Ag2CaSiSe4 in I-42m by HSE -> calculated minimum direct band gap 1.54 eV, crystal density 5.09 g/cm3, energy relative to competing phases 34 meV/atom
CuFe2O3 in R3m by r2SCAN+U -> calculated energy gap 0.18 eV
Hf(TeO3)F2 in P-1 by r2SCAN+rVV10 -> crystal density 5.80 g/cm3, cohesive energy 5.53 eV/atom
LiRuF6 in P-31c by r²SCAN -> mean atomic volume 12.1 Å³ per atom
Cu5Mn4F18 in C2 by r²SCAN -> largest site-resolved magnetic moment 4.10 μB, J_s 0.54 T, energy gain of the FM state over the most stable alternative spin configuration 8.9 meV per magnetic atom
silver tantalate in R-3 by r²SCAN -> mean atomic volume 13.6 Å³ per atom; vs experiment: AgTaO3 (R3c): volume 12.10 Å³/atom (diffraction)
thiospinel iron chromium sulfide by GGA-PBE -> crystal density 3.95 g/cm3, energy relative to competing phases 39 meV/atom, cohesive energy 4.26 eV/atom, N(E_F) 0.52 per eV per atom; vs experiment: density 3.81 g/cm³ (daubreelite, spinel)
cuprous aluminum tetrachloride in I-4, wavelength: 1550 by crystal optics for second-harmonic generation (r2SCAN+rVV10's bands, shifted to HSE06's gap) -> birefringence at 1550 nm 0.033, min. phase-matched λ_2ω 420 nm